At the r2SCAN level, NaTiO(BO3) (Pnma) shows a cell volume per atom of 10.9 A^3/atom.
At the PET-MAD level, sellaite (magnesium fluoride) (temperature: 300) shows a largest eigenvalue of the κ_l tensor at 300 K (MLIP + BTE) of 29.57 W/m-K, a lowest principal lattice thermal conductivity (LTC) at 300 K from a phonon BTE calculation with a machine learning potential (MLP) of 19.03 W/m-K, a κ_L anisotropy (max/min) at 300 K from the phonon BTE with an ML potential of 1.55, an isotopically pure mean κ_L at 300 K (MLIP, BTE) of 22.90 W/m-K, a MLIP-BTE average phonon linewidth normalized by frequency at 300 K of 1.1 % and a phonon MFP at 50% of cumulative κ_L at 300 K from the Boltzmann transport equation with an MLIP of 15.2 nm.
At the a fit to the RPA's screening (on r²SCAN's bands) level, PbGa2Te4 (I-4) shows a range-separation parameter of 1.13 Å⁻¹.
According to r²SCAN+rVV10, NiPtSi2Se2 (Pm) has a total magnetic moment per atom of 0.00 μ_B/atom.
At the a calculation of masses (PBEsol's bands fitted to HSE06's, without spin-orbit coupling) level, ordered Hf0.5Zr0.5S3 (Pm) (carriers: electrons) shows a smallest HSE06 direct gap between the first and second conduction bands near the band edge (up to 5 eV) of 0.68 eV.
At the r2SCAN level, Li2CdSe2 (R3m) shows a total magnetic moment per atom of 0.00 μ_B/atom.
At the the Bethe-Salpeter equation (on r²SCAN's bands) level, SiAsCl2 (C2/m) shows a BSE binding energy of the lowest singlet exciton of 0.730 eV, an energy of the first bright exciton relative to the lowest singlet exciton of 327 meV, a total oscillator strength of the lowest bright exciton of 0.21 per nm³ and an oscillator strength f of the lowest-energy bright exciton, maximized over light polarization of 0.6 per nm³.
At the r²SCAN+rVV10 level, NaCl-type thallium iodide shows a cell volume per atom of 42.0 A^3/atom. Experimentally, TlI (Pm-3m) has a volume of 36.99 Å³/atom (diffraction).
At the PBEsol level, Ra2CuSbF2 (P6_3/mmc) shows a cell volume per atom of 25.5 A^3/atom.
According to PBEsol, BaCu2In3 (P6/mmm) has a lowest principal resistivity ρ_min at 300 K (phonon scattering only) of 14.57 μΩ cm, a resistivity anisotropy ρ_max/ρ_min of 1.26, a resistivity due to phonon scattering at 77 K, calculated with Ziman's formula of 3.57 μΩ cm, a phonon-limited temperature coefficient of resistivity α (300 K) of 0.34 % per K, an electron momentum relaxation time at 300 K (Drude model) of 9.9 fs and a plasma frequency (PBEsol) of 5.39 eV.
At the r²SCAN, for the best-conducting or the mean polarisation level, FrHg2 (Imma) (remark: above a zero of ε1 at 1.76 eV that is too damped to count) shows a lowest plasmon resonance energy (max-conductivity or avg. polarization) of 6.12 eV.
At the r2SCAN level, LaVTcB6 (Imm2) shows a total magnetic moment per atom of 0.00 μ_B/atom.
At the r2SCAN level, Ta2Se (P4/nmm) shows a formation energy per atom of -0.53 eV atom⁻¹.
According to r2SCAN, LiScMg2Sn2 (Fdd2) has a cell volume per atom of 25.6 A^3/atom.
According to r²SCAN+rVV10, NeCs2PdI6 (Fm-3m) has a cell volume per atom of 38.9 A^3/atom.
At the r²SCAN+rVV10 level, Ga2Sb2Te5 (R3m) shows a density ρ of 5.89 g/cm3 and an E_coh per atom of 2.93 eV atom⁻¹.
According to r2SCAN, PbFCl-type calcium fluorobromide (P4/nmm) has a formation energy per atom of -3.30 eV atom⁻¹.
At the HSE06 level, stannous sulfate (Pnma) shows a calculated minimum vertical gap between the valence and conduction bands of 5.38 eV and a density ρ of 3.44 g/cm3. Measurements on SnSO4 (orthorhombic, Pnma) find a density of 4.15 g/cm³ (298 K).
According to HSE06, KTlCl2 (P4/nmm) has a calculated E_gap of 3.79 eV.
According to a learned potential, on a structure that the potential relaxed and DFT didn't, ZrIrGa (F-43m) has a MLIP-relaxed volume (no DFT relaxation) of 19.36 A^3/atom, a MLIP formation energy (MLIP-relaxed structure, no DFT relaxation) of -0.607 eV atom⁻¹ and a machine-learned force field energy above the hull of competing phases (MLFF-optimised geometry, not optimised by DFT) of 295 meV atom⁻¹.
According to r²SCAN+rVV10, lutetium monotelluride (P6_3/mmc) has a cell volume per atom of 27.1 A^3/atom. In experiments on LuTe (Fm-3m), the volume is 26.48 Å³/atom (diffraction).
At the HSE06 level, InSb2S4Cl (C2/m) shows a calculated minimum vertical gap between the valence and conduction bands of 2.25 eV. When it is measured, the band gap is 1.8 eV (UV-vis diffuse reflectance).
According to r²SCAN+rVV10, RbTlSb2Te4 (C2) has a density ρ of 5.52 g/cm3, a decomposition energy (negative if stable) of 57 meV atom⁻¹ and an E_coh per atom of 2.72 eV atom⁻¹.
At the HSE06 level, RaBaSi (Pnma) shows a total magnetic moment per atom of 0.00 μ_B/atom.